DFT results

r2SCAN run on Nb3Te2 [I4/mmm, #139] finished: compression modulus = 50 GPa
r2SCAN run on In6S7 [P2_1/m, #11] finished: theoretical band-gap energy = 0.46 eV; vs expt.: band gap 0.93 eV (optical band-edge spectroscopy)
r2SCAN run on TaMnSi [P-62m, #189] finished: E_f = -0.56 eV/atom
time-dependent r2SCAN run on MnP-type RuP finished: main EELS peak energy (TDDFT) = 24.8 eV
r2SCAN run on (10-11)-oriented Ba6PtCu surface [R-3, #148] (remark: perhaps lowered by a distortion) finished: surface energy = 0.39 J/m2
r2SCAN+rVV10 run on BaAl2Se4 [Cccm, #66] finished: net spin moment = 0.00 μB/atom
r2SCAN+rVV10 run on (100)-oriented defect chalcopyrite CdAl2S4 surface finished: surface energy = 0.80 J/m2
r2SCAN+rVV10 run on CuAg7 [P4/mmm, #123] finished: E_f = 0.03 eV/atom
r2SCAN run on zircon TbVO4 finished: density = 5.64 g/cm^3, E_compound − E_competing phases = -210 meV atom⁻¹
r2SCAN run on Ti3Sn2O10 [Cmm2, #35] finished: E_f = -2.72 eV/atom
a calculation of effective masses (r2SCAN on HSE06's structure, without spin-orbit coupling) run on Ba2HfO4 [I4/mmm, #139] finished: energy separation between the highest and second-highest valence bands at the VBM k-point = 0.53 eV
r2SCAN run on NiHf2N2 [I4/mmm] finished: theoretical band-gap energy = 0.00 eV
r2SCAN+rVV10 run on 1T-PtTe2 finished: E_f = -0.43 eV/atom; vs expt.: formation enthalpy -14 kcal/mol (298 K)
r2SCAN run on Na4Au3Al [R3m, #160] finished: shear modulus μ = 5 GPa, E-modulus = 15 GPa
PBEsol run on Ca2Ti3O8 [C2/m], temperature: 300 finished: maximum directional κ_lat at T = 300 K from the phonon BTE with PBEsol force constants = 3.40 W/(m K), average κL at 300 K without isotope scattering (PBEsol, phonon BTE) = 2.97 W/(m K), τ_4ph⁻¹/τ_tot⁻¹ of heat-carrying modes (300 K, BTE, PBEsol) = 21.2 %, phonon mean free path at 50% cumulative lattice thermal conductivity at 300 K (BTE, PBEsol) = 19.9 nm, κ_lat (a axis, 300 K, PBEsol BTE) = 2.66 W/(m K), κL along b at 300 K (BTE, PBEsol) = 2.91 W/(m K)
strained cells' levels (r2SCAN, without spin-orbit coupling) run on LaP2 [Cc, #9] finished: electron deformation potential = 2.6 eV